## PdNi intermetallic [R-3m, rhombohedral]
DFT-PBE results
DOS within ~0.2 eV of EF: 1.625 states/eV per atom
mean Fermi velocity ⟨vF⟩: 2.797 10⁵ m/s
spin polarization near the Fermi level: -77.76 %
largest single-site spin moment (m_max): 0.803 μB

## MoSSe [P-6m2, hexagonal], niobium atom occupying a molybdenum lattice site (next to 6 S), 1 in 8
MACE-MPA-0+D3(BJ) (machine-learned potential) results
substitutional energy: -0.41 eV

## HfTiSSe3 [P3m1, trigonal], neutral missing sulfur atom, 24-atom cell
PBE+D3(BJ) results
DOS within ~0.4 eV of EF: 0.379 states/eV per atom

## TiMoN2 [P-6m2]
r2SCAN+rVV10 results
DOS within ~0.2 eV of EF: 0.283 states/eV per atom
mean Fermi velocity ⟨vF⟩: 2.184 10⁵ m/s

## TiTa2Al9 [C2/m]
PET-OMAD-S (machine-learned potential) results
formation energy from the elements: -0.35 eV atom⁻¹

## alpha-germanium monoselenide [Pnma, orthorhombic], nanosheet, 3 layers
HSE06@PBE results
ionization energy: 4.80 eV
measured: GeSe (orthorhombic layered, Pnma): ionisation energy = 5.48 eV (XPS)

## Ag2In5 intermetallic [C2/m, monoclinic], (001) slab, 14.2 Å film
DFT-PBEsol results
mean nearest-neighbor separation: 2.919 Å
distance between the top and bottom atomic planes of the slab: 13.35 Å
minimum nearest-neighbour distance: 2.834 Å

## cadmium mercury zinc sulfide CdHgZn2S4 [Cm, monoclinic]
DFT-PBE results
theoretical min. direct gap: 1.136 eV

## Zr2Ni intermetallic [I4/mcm, tetragonal]
MACE-MPA-0 (machine-learned potential) results
volume: 18.7 A^3/atom
measured: volume = 18.47 Å³/atom (diffraction)

## Ge3Si3N8 [P-6], Bi substituting for Ge, 1 in 6
AM05 results
remark: doubtful: it includes the strain energy of another functional's geometry
substitutional energy: 5.17 eV

## Si2CGe [Pmn21, orthorhombic], (100) slab, 10.2 Å film
DFT-PBEsol results
specific surface energy: 1.08 J m-2

## Ni2GeSi [Pmc21, orthorhombic]
DFT-PBEsol results
a-axis lattice constant: 3.388 Å
b-axis length: 5.640 Å
lattice parameter c: 5.222 Å
density: 7.258 g cm⁻³
mean nearest-neighbor separation: 2.292 Å
minimum nearest-neighbour distance: 2.268 Å

## cobalt nickel silicide CoNiSi2 [Pmc21, orthorhombic], (010) slab, 17.3 Å film
DFT-PBEsol results
DOS within ~0.2 eV of EF: 0.424 states/eV per atom

## AlBNP [P3m1, trigonal], tin atom occupying an aluminum lattice site, 1 in 9
PBE+D3(BJ) results
a-axis lattice constant: 3.179 Å
lattice parameter c: 6.429 Å
⟨dNN⟩ (dopant site, 3-fold coordination): 1.995 Å
change in average atomic volume: 0.536 %

## VNbO5 [P2/m]
DFT-PBE results
formation energy from the elements: -2.39 eV atom⁻¹

## corundum-type gallia, (0001) slab, 9.0 Å film
DFT-PBE results
theoretical Eg: 2.94 eV
measured: bulk Ga2O3 (α, corundum, R-3c): band gap = 5.1 eV

## alpha-quartz SiO2 [P3121], (0001) surface, 10.9 Å film
DFT-PBEsol results
theoretical min. direct gap: 3.753 eV
measured: bulk SiO2 (P42/mnm): optical gap = 8.75 eV (single crystal, 290 K, optical absorption threshold)

## Zr2InC MAX phase, neutral nitrogen in an interstitial position, 32-atom cell, from the pure elements
DFT-PBEsol results
formation energy E_f: -0.31 eV

## Mg2Zn2SeTe3 [Pmm2]
DFT-PBE results
theoretical Eg: 1.34 eV

## titanium tantalum tungsten nitride TiTaWN3 [P3m1, trigonal], carbon atom occupying a nitrogen lattice site (next to 3 Ta and 3 W), 1 in 12
DFT-PBEsol results
substitutional energy: 0.81 eV

## Zn3SeTe2 [P3m1, trigonal], (11-20) slab, 4.3 Å film
PET-OMAD-S (machine-learned potential) results
specific surface energy: 0.26 J m-2

## bismuth niobium telluride BiNbTe4 [Pmn21, orthorhombic], (100) slab, 3.8 Å film
DFT-PBE results
electron affinity: 3.83 eV

## Si4Ge3C [P-43m, cubic], neutral carbon-on-silicon antisite defect, 64-atom cell, from the pure elements
DFT-PBEsol results
formation energy E_f: 2.48 eV

## indium gallium aluminum phosphide InGaAl4P6 [Cm, monoclinic]
DFT-PBEsol results
density: 3.131 g cm⁻³
mean nearest-neighbor separation: 2.374 Å
a-axis lattice constant: 6.769 Å
b-axis length: 11.73 Å
lattice parameter c: 6.768 Å
lattice angle β of the conventional cell: 109.3 deg

## Mn3Pt intermetallic [P63/mmc, hexagonal], (0001) slab, 7.9 Å film
DFT (LDA) results
remark: doubtful
mean nearest-neighbor separation: 2.326 Å
distance between the top and bottom atomic planes of the slab: 5.962 Å
minimum nearest-neighbour distance: 2.251 Å

## Sc2PCl2I, selenium atom occupying an iodine lattice site in a sheet, 1 in 4
DFT-PBEsol results
a-axis lattice constant: 3.625 Å
b-axis length: 7.094 Å
geometric thickness (center to center of the outermost atoms): 8.962 Å
⟨dNN⟩ (dopant site, 3-fold coordination): 2.633 Å
relative variation of the area per atom: -3.889 %

## SnGe2N4 [P21/m], Sb substituting for Ge (site 1 of 2), 1 in 12
DFT-PBE results
theoretical widest DOS gap near the Fermi level EF: 0.907 eV
theoretical electronic gap between occupied and empty levels: 0.000 eV

## tungsten molybdenum telluride WMo3Te8 [P-6m2, hexagonal], neutral missing tellurium atom (site 2 of 4), 36-atom cell
rVV10 results
theoretical widest DOS gap near the Fermi level EF: 0.374 eV
theoretical electronic gap between occupied and empty levels: 0.374 eV

## ZrGeO4 [C2/m]
DFT-PBEsol results
theoretical Eg: 3.65 eV

## scandium aluminum nitride ScAlN2 [P3m1, trigonal]
WC results
theoretical min. direct gap: 3.119 eV

## L12 TiPd3 [Pm-3m], neutral O interstitial, 32-atom cell, Ti-rich
DFT-PBE results
remark: doubtful: it includes the strain energy of another functional's geometry
formation energy E_f: 0.05 eV

## AlB3P4 [P-43m]
DFT (r2SCAN) results
theoretical Eg: 1.20 eV